rev-vdW-DF2 gives LiLuNiPb (F-43m) (+0.5% (001) biaxial strain) a calculated band gap of 0.3 eV. r²SCAN gives chalcopyrite cadmium silicon phosphide a hole effective mass m_h* harmonically averaged over directions of 0.295 m0. In the lab, CdSiP2 (I-42d) shows a hole mass of 0.7 m_e (chalcopyrite). HSE gives AgAl2S4 (P-42m) a ΔH_f of -0.8 eV atom⁻¹. PBEsol+U gives AgNiF4 (P21/c) (spins parallel) a D(E) averaged from about 0.4 eV below to about 0.4 eV above E_F of 0.332 states/eV per atom, a spin polarization around the Fermi energy of 18.65 % and a highest spin magnetic moment among all atomic sites of 1.837 μ_B. PET-OMAD-S (machine-learned potential) gives NbMoAgAl5 (Pmm2) (remark: without LO-TO splitting) a highest Γ-point phonon frequency of 365 cm^-1. GGA-PBEsol predicts that Ba2CuAgSb2 (P-6m2) (uniaxial ε_[11-20] = +2%, ε_⊥ = 0) has an E(ε) − E(0) of 3.271 meV per atom and a longitudinal stress in uniaxial tension (+) or compression (−) of 1.937 GPa. HSE gives HfSSe (P63mc) (remark: doubtful: it includes the strain energy of another functional's geometry) a ΔH_f of -1.6 eV atom⁻¹. r²SCAN gives NiWO4 (nickel(II) tungstate) (P2/c) a calculated band gap of 1.7 eV. In the lab, NiWO4 (P2/c) shows a band gap of 3.0 eV (monoclinic wolframite, powder, 300 K, optical absorption). SevenNet-0 (machine-learned potential) predicts that Hf3TiO8 (P-4m2) has a mean atomic volume of 11 Å3/atom. SevenNet-0 (machine-learned potential) gives Cd2Mg6S5Te3 (P3m1) (+1% (0001) biaxial strain) a mean atomic volume of 28 Å3/atom. LDA gives Hf4Se7Te (P3m1) ((0001) biaxial strain, ε_∥ = -4.5%, ε_⊥ = 0) a calculated band gap of 0.0 eV. MACE-MPA-0 (machine-learned potential) predicts that Ba4Au2O (P21/m) has a Voigt–Reuss–Hill shear modulus of 7.80 GPa, a Hill-averaged Young's modulus of 20.44 GPa, a ν_VRH of 0.311, a polycrystalline longitudinal sound velocity of 2.214 km s⁻¹, an isotropic aggregate V_S of 1.159 km s⁻¹ and a Debye temperature derived from elastic moduli of 113.6 K. r²SCAN predicts that Pb2VO4 (I4/mmm) has a mean atomic volume of 14 Å3/atom. optPBE-vdW gives NiAg2Al3 (P3m1) a mean atomic volume of 16 Å3/atom. PBEsol+DMFT gives In2PbFeCl6 (R-3) (-2.4% strain applied along the [11-20] axis) a largest long-lived d-shell local moment in the paramagnetic state of 3.833 μ_B and a max. d-shell μ_inst of 3.856 μ_B. GGA-PBEsol predicts that Sc4GeSe3 (P2/c) has a mean atomic volume of 20 Å3/atom.